Calculated properties

Compound & Space group & System & Method & Remark & Result & experimental value \\
\hline
monoclinic La$_{8}$As$_{3}$PSe$_{4}$ & C2, monoclinic & - & HSE & - & computed E$_{g}$ 0.00 eV & - \\
SrPbSe2 & R-3m & - & SevenNet-0 (machine-learned potential) & - & volume per atom 30.8 Å³/atom & - \\
rhombohedral Mn$_{3}$Sn$_{2}$S$_{2}$ & R$\bar{3}$m, rhombohedral & - & rev-vdW-DF2+U & doubtful: the moment doesn't fit the electron count, so bands are partly filled on this k-mesh & highest spin magnetic moment among all atomic sites 3.434 Bohr magnetons & - \\
Co2Si3 & P-3m1 & (0001) surface, 18.5 Å film & SevenNet-l3i5 (machine-learned potential) & - & γ$_{surf}$ 1.13 J/m² & - \\
monoclinic Pd$_{2}$Au$_{3}$CuSn$_{6}$ & C2/m, monoclinic & (110) facet, 12.3 Å slab & GGA-PBEsol & - & work function φ 4.45 eV & - \\
Sc2ZrAlSi & P4/mmm & - & r²SCAN & - & volume per atom 24.0 Å³/atom & - \\
trigonal La$_{2}$SnI$_{2}$ & P$\bar{3}$m1, trigonal & 2D sheet, 1 monolayer & r2SCAN+D3(BJ) & - & E$_{vac}$ − E$_{CBM}$ 4.14 eV & - \\
monoclinic Y$_{7}$Ga$_{3}$N$_{2}$ & P2/m, monoclinic & Sn$_{\mathrm{Ga}}$ center (16-fold site), 1 out of 6 & r2SCAN+D3(BJ)-ATM+SOC & doubtful: it includes the strain energy of another functional's geometry & substitution energy -0.71 eV & - \\
monoclinic Lu$_{2}$ScAlO$_{6}$ & C2/m, monoclinic & neutral V$_{\mathrm{Lu}}$ center, supercell of 40 atoms & HSE03 & - & computed largest spacing between adjacent energy levels near the Fermi level 4.120 eV; computed HOMO-LUMO gap 0.124 eV; cell spin magnetic moment 3 Bohr magnetons; highest spin magnetic moment among all atomic sites 0.792 Bohr magnetons & - \\
antiferrodistortive strontium titanate & - & - & HSE & - & computed largest spacing between adjacent energy levels near the Fermi level 3.383 eV; computed HOMO-LUMO gap 3.383 eV & band gap = 3.26 eV (perovskite, single crystal, 3 K, optical absorption) \\
Na3YCl6 & R-3 & - & HSE & - & directionally averaged hole effective mass (harmonic mean) 3.253 m₀ & - \\
tetragonal Cs$_{2}$NaLiTe$_{2}$ & P$\bar{4}$m2, tetragonal & - & GGA-PBEsol & - & volume per atom 36.8 Å³/atom & - \\
orthorhombic TaRhP & Pnma, orthorhombic & (010) facet, 5.6 Å slab & rev-vdW-DF2 & - & DOS near E$_{F}$ (about ±0.2 eV) 0.706 states/eV per atom & - \\
monoclinic Cs$_{2}$K$_{2}$Zn$_{4}$SbP$_{3}$ & Cm, monoclinic & - & GGA-PBEsol & - & volume per atom 27.4 Å³/atom & - \\
Mg11YCu & C2/m & neutral Y-on-Cu antisite, 52-atom cell, from the pure elements & PET-OMAD-S (machine-learned potential) & - & defect formation enthalpy ΔH$_{f}$ 1.21 eV & - \\
tetragonal HfZrAg & P4/nmm, tetragonal & Pb$_{\mathrm{Ag}}$ center, 1 out of 8 & GGA-PBEsol & - & substitution energy -0.04 eV & - \\